Simulation summary

PBE+D3(BJ) gives Sb (space group Pm-3m) an elastic tensor component C44 of 9.86 GPa.
PBEsol gives WZn3 (space group Pm-3m) an elastic tensor component C44 of 110.7 GPa, a Hill-averaged Poisson ratio of 0.279, a vL (polycrystal) of 5.002 km/s, an isotropic aggregate VS of 2.768 km/s and a Debye temperature ΘD from the average sound velocity of 382.6 K.
MACE-MPA-0 (machine-learned potential) gives NaLaPb2O6 (space group P4/mmm) an elastic tensor component C44 of 37.74 GPa, a Hill-averaged Poisson ratio of 0.317, a vL (polycrystal) of 5.059 km/s, an isotropic aggregate VS of 2.618 km/s and a Debye temperature ΘD from the average sound velocity of 351.3 K.
SevenNet-0 (machine-learned potential) gives Ga2Al3As5 (space group R3m) an elastic tensor component C44 of 27.72 GPa, a Hill-averaged Poisson ratio of 0.292, a Vickers hardness (empirical model) of 4.688 GPa, a vL (polycrystal) of 5.026 km/s, an isotropic aggregate VS of 2.724 km/s and a Debye temperature ΘD from the average sound velocity of 315.4 K.
PET-OMat-S (machine-learned potential) gives Mg2Zn3S4Se (space group R3m) an elastic tensor component C44 of 19.88 GPa.
PET-MAD-S 1.6 (machine-learned potential) predicts that Hg6STe5 (space group P-4m2) has an elastic tensor component C44 of 19.83 GPa, a Hill-averaged Poisson ratio of 0.358, a vL (polycrystal) of 2.740 km/s, an isotropic aggregate VS of 1.289 km/s and a Debye temperature ΘD from the average sound velocity of 133.6 K.
PBEsol predicts that Au (space group Fm-3m) has an elastic tensor component C44 of 37.95 GPa, a Hill-averaged Poisson ratio of 0.430, a vL (polycrystal) of 3.318 km/s, an isotropic aggregate VS of 1.161 km/s and a Debye temperature ΘD from the average sound velocity of 152.1 K. When Au (Fm-3m) is measured, the C44 is 42.1 GPa (cubic, single crystal), the Poisson's ratio is 0.412 (isotropic-solid value), the longitudinal speed of sound is 3.24 km/s (approximate), the transverse speed of sound is 1200 m/s (293 K, hard drawn) and the Debye temperature is 155 K (single crystal, from elastic constants, from literature single-crystal elastic constants).
MACE-MPA-0 (machine-learned potential) predicts that Li2Cr3NbO8 (space group R-3m) (remark: not the ground state) has an elastic tensor component C44 of 40.78 GPa, a Hill-averaged Poisson ratio of 0.314, a vL (polycrystal) of 6.230 km/s, an isotropic aggregate VS of 3.247 km/s and a Debye temperature ΘD from the average sound velocity of 485.7 K.
MACE-MPA-0 (machine-learned potential) predicts that LaMnMg2 (space group P4/mmm) has an elastic tensor component C44 of 41.87 GPa, a Hill-averaged Poisson ratio of 0.221, a vL (polycrystal) of 3.795 km/s, an isotropic aggregate VS of 2.271 km/s and a Debye temperature ΘD from the average sound velocity of 261.3 K.
SevenNet-0 (machine-learned potential) predicts that ScAgF4 (space group R-3m) has an elastic tensor component C44 of 11.53 GPa.
r2SCAN+rVV10 gives fcc Ru an elastic tensor component C44 of 259.6 GPa, a Hill-averaged Poisson ratio of 0.261, a vL (polycrystal) of 6.950 km/s, an isotropic aggregate VS of 3.952 km/s and a Debye temperature ΘD from the average sound velocity of 549.5 K. When Ru (hcp, P63/mmc) is measured, the Poisson's ratio is 0.25 (298 K, annealed), the longitudinal speed of sound is 6530 m/s (293 K) and the transverse speed of sound is 3740 m/s. When Ru (hexagonal, P63/mmc) is measured, the Debye temperature is 600 K.
PBE gives CoZnAl (space group F-43m) an elastic tensor component C44 of 23.33 GPa, a Hill-averaged Poisson ratio of 0.387, a vL (polycrystal) of 5.189 km/s, an isotropic aggregate VS of 2.226 km/s and a Debye temperature ΘD from the average sound velocity of 304.7 K.